First-principles data

sellaite (MgF2)
functional: mBJ
calculated band gap: 10.82 eV
experiment: band gap = 12.2 eV

Ge [P4_32_12, tetragonal], point defect Mn_Ge (site 1 of 2), 1 in 48
functional: HSE06
remark: doubtful: it includes the strain energy of another functional's geometry
substitution energy: 1.51 eV

SrAgO2 [P4/mmm, tetragonal], point defect S_O, 1 in 16
functional: PBEsol
lattice constant a: 4.217 Å
lattice constant c: 3.398 Å
mean distance from the doped site to its 2 nearest neighbours: 2.242 Å
change in volume per atom: 4.124 %

Y2Pt2In3 [C2/m, monoclinic], (0 0 1) slab, 20.3 Å film
functional: PBEsol
surface energy: 1.14 J/m2

BeCu2SnSe4 [I-4], Ga substituting for Sn, 1 in 4
functional: PBEsol
substitution energy: -0.51 eV

orthorhombic CaTiO3 [Pnma, orthorhombic]
functional: GW (G0W0@r2SCAN)
calculated widest gap near the Fermi level: 4.066 eV
calculated gap between filled and empty levels: 4.066 eV
experiment: band gap = 3.5 eV (perovskite, approximate)

Ba2Pd6SnP [R-3m, rhombohedral], point defect Sn_Pd^{×}, 30-atom cell, from the pure elements
functional: PBEsol
defect formation energy: 0.77 eV

PtAg8 [I4/mmm, tetragonal], (0 0 1) slab, 4.0 Å film
functional: SOGGA
remark: doubtful: it includes the strain energy of another functional's geometry
surface energy: 1.33 J/m2

TiMo3S6Se2 [Pmm2, orthorhombic], point defect S_Se^{×}, 24-atom cell, from the pure elements
functional: mBEEF
remark: doubtful: it includes the strain energy of another functional's geometry
defect formation energy: -0.39 eV

MgMnGe [P4/nmm, tetragonal]
functional: PBEsol
volume: 15.8 Å³/atom
experiment: volume = 17.21 Å³/atom (diffraction)

K2HgSnSe4 [I-42m, tetragonal], (0 0 1) slab, 10.4 Å film
functional: HSE06
surface energy: 0.60 J/m2

BeZn3S2Se2 [R3m, rhombohedral], (11-20) slab, 5.7 Å film
functional: r²SCAN
electron affinity: 3.55 eV

AgVF6 [C2/m, monoclinic], point defect H_i^{×}, 32-atom cell
functional: HSE06
calculated gap between filled and empty levels: 1.164 eV
net spin moment of the cell: 1 μB
largest spin moment on one atom: 0.930 μB

MgSc5Cu4Ni2 [Cm, monoclinic]
functional: PET-OMat-S (machine-learned potential)
shear modulus (Hill average): 38.24 GPa
Young's modulus (Hill average): 100.8 GPa
highest zone-centre vibration of the computed cell: 262.5 cm⁻¹
energy of mixing from MgSc5Cu6 and MgSc5Ni6 in the Immm structure: -6.078 meV/atom
Poisson's ratio (Hill average): 0.317
longitudinal speed of sound in a polycrystal: 5.234 km/s

CaLa4Ag5 [P4/mmm], (110) surface, 10.5 Å film
functional: PBEsol
work function: 2.86 eV

Y4AgAl3 [P4/mmm], (110) surface, 7.5 Å film
functional: PBEsol
surface energy: 1.25 J/m2